First-principles data

formula	symmetry	system	measured	functional	cell volume per atom [Å³/atom]
PdGe3P4	I-42m	-	-	SG4	20
silver dicyanamide (AgC2N3)	Cmcm	-	AgC2N3 (Pnma): volume 14.53 Å³/atom (diffraction)	r²SCAN+D3(BJ)	14
Y2AgCd intermetallic	P4/mmm	+3.6% isotropic strain within the (001) plane	-	DFT-r2SCAN	26
sodium silver arsenide Na3Ag3As2	R-3m	-	-	DFT-r2SCAN	23
AlB2N3	Cm	at a pressure of 1.5 GPa	-	r²SCAN+rVV10	9
Al4BSb5	I-4m2	-	-	LAK	28
CdPbSeTe	P4/nmm	-	-	MS-B86bl	30
Ti5Ga intermetallic	Cmmm	-	-	DFT-HSE06	17